Al1 Ga1 Sb1 Se1 in P-3m1, trigonal was studied in r2SCAN+rVV10, where its volume equals 26.8 Å³ per atom.
Within r2SCAN, PtRh3Te8 in P-3m1 (remark: the crystal is unstable) is found to have an energy given off on taking up solid S of 0.32 eV per S atom.
FeF3 in C2 was studied in r2SCAN+U, where its volume equals 13.3 Å³ per atom. When FeF3 (R-3c) is measured, the volume is 12.98 Å³/atom (diffraction).
Within PBEsol+DMFT at 600 K, paramagnetic, Cr1 N1 Ti1 in P4/nmm, tetragonal (double counting: following, bands: pbesol, kelvin: 600) is found to have a paramagnet's gap by DMFT of 0.0 eV, a mass enhancement by DMFT of 1.30, an electronic heat capacity coefficient γ by DMFT, per formula unit of 6.6 mJ/(mol K²), a paramagnet's largest lasting local moment along one axis by DMFT of 0.30 μB and a largest instantaneous local moment along one axis by DMFT of 2.02 μB.
lithium aluminate in I-42d, tetragonal was studied in r2SCAN, where its density equals 2.72 g/cm³, its energy above competing phases equals 30 meV/atom and its cohesive energy equals 5.65 eV/atom. In the lab, LiAlO2 (γ, P41212) shows a density of 2.615 g/cm³.
Al4SiC2 in P3 was studied in r2SCAN, where its volume equals 13.4 Å³ per atom.
Within r2SCAN+D4, Nb1 S8 Ta1 W2 in Pmm2, orthorhombic is found to have a magnetic moment of 0.00 μB per atom.
Within r2SCAN+rVV10, F8 Se1 Si1 in P-421m, tetragonal is found to have a calculated band gap of 5.36 eV.